compound  space group  case  functional  remark  result  lab value
ordered BeGeAs$_{0.5}$P$_{1.5}$(30$\bar{1}$) surface  #5  -  the study of adsorption in HSE06+D4 (starting from r²SCAN's structures)  -  HSE06+D4 adsorption energy of oxygen -0.26 eV  -
In$_{5}$Ge  #65  -  r²SCAN+rVV10  with most of the surface rearranged  elongation of the Wulff polyhedron 1.06; equilibrium crystal shape (ECS) flatness 1.049; weighted surface energy of the Wulff shape 0.46 J/m^2; formation energy of a 5 nm nanoparticle 0.190 eV/atom  -
Ni15FeSi8O32  C2/m  -  r²SCAN+U  -  volume per atom 9.4 A^3/atom  -
RuPrSi  #129  -  r²SCAN  -  volume per atom 20.9 A^3/atom  volume = 20.15 Å³/atom (diffraction)
RuSi2  C2/m  -  r²SCAN  -  volume per atom 13.9 A^3/atom  -
Nb$_{2}$Te$_{2}$Se  #11  -  r²SCAN+rVV10  -  magnetic moment per atom 0.00 μ_B/atom  -
Ba2Lu2O5  Ima2  (011) surface  r²SCAN  may be polar  surface energy 1.10 J/m^2  -
PtAgO$_{2}$(101) surface  #10  -  r²SCAN  -  work function Φ 5.14 eV  -